| Formula | Space group | Case | Theory | Remark | Result | lab value |
|---|---|---|---|---|---|---|
| NaInO2 | R-3m | -2.4% uniaxial strain along [1-100], other dimensions held | HSE06 | - | computed lowest direct band-gap energy E_dir 3.747 eV; strain energy 5.902 meV atom⁻¹; uniaxial stress (tension positive) -6.041 GPa | unstrained NaInO2 (R-3m): band gap 3.9 eV (powder) |
| rhombohedral Sb6TeO12 | R-3 | - | DD-RSH-CAM | - | computed lowest direct band-gap energy E_dir 4.951 eV | - |
| orthorhombic C2HgN2O2 | Cmce | - | LDA | - | computed lowest direct band-gap energy E_dir 3.541 eV | optical gap 4.4 eV (optical measurement) |
| MgCdZn4Te6 | P3m1 | - | evGW@r²SCAN | - | computed lowest direct band-gap energy E_dir 2.341 eV | - |
| orthorhombic AgC6F5 (pentafluorophenylsilver) | Cmcm | - | HSE06+D3 | - | computed lowest direct band-gap energy E_dir 4.666 eV; directionally averaged hole effective mass (harmonic mean) 1.019 mₑ | - |
| orthorhombic Cu2HgSnSe2S2 | Fmm2 | +1.6% biaxial strain in the (001) plane, other dimensions held | r2SCAN | doubtful: the gap is so narrow that the bands may be crossed or inverted | computed lowest direct band-gap energy E_dir 0.070 eV | - |
| Pb7SnSe8 | Fm-3m | - | PBEsol0 | - | computed lowest direct band-gap energy E_dir 0.844 eV | - |
| rhombohedral ordered Cd0.5Zn0.5Te | R3m | - | HSE06@PBE | - | computed lowest direct band-gap energy E_dir 1.589 eV | - |